Calculated properties

Calculations on HgZn3S4 (Pm) (+3% biaxial strain in the (010) plane) with PBEsol (remark: without LO-TO splitting) yield a highest optical phonon frequency at Γ of 321 cm-1.
Calculations on tetragonal WO₂ (P4₂/mnm) (lattice parameters set to PbO₂ values) with PBEsol (remark: without LO-TO splitting) yield a highest optical phonon frequency at Γ of 375 cm-1.
With vdW-DF-C09, we obtain for 1T-NbTe₂ (P3̄m1) (+3% equibiaxial strain in (0001), other strain components zero) (remark: without LO-TO splitting) a highest optical phonon frequency at Γ of 238 cm-1. Measurements on unstrained NbTe2 (monoclinic distorted 1T, C2/m) find a highest zone-centre phonon of 254.1 cm⁻¹ (Raman spectroscopy).
Calculations on tetragonal HfTa₂NbC₄ (I4/mmm) with PET-MAD-S 1.6 (machine-learned potential) (remark: without LO-TO splitting) yield a highest optical phonon frequency at Γ of 654 cm-1.
With Stillinger-Weber (force field), we obtain for tetragonal Cd₂SSe (P4̄m2) (shear strain of +3.6% between the [100] and [001] directions) (remark: without LO-TO splitting) a highest optical phonon frequency at Γ of 368 cm-1.
With SevenNet-l3i5 (machine-learned potential), we obtain for cubic ScGa₃N₄ (Pm3̄m) (+0.5% biaxial strain parallel to (110)) (remark: without LO-TO splitting) a highest optical phonon frequency at Γ of 543 cm-1.
With EAM (force field), we obtain for Ti2W5 (Fmmm) (remark: without LO-TO splitting) a highest optical phonon frequency at Γ of 279 cm-1.
Calculations on trigonal In₂GaAsSb₂ (P3m1) with LDA (remark: without LO-TO splitting) yield a highest optical phonon frequency at Γ of 217 cm-1.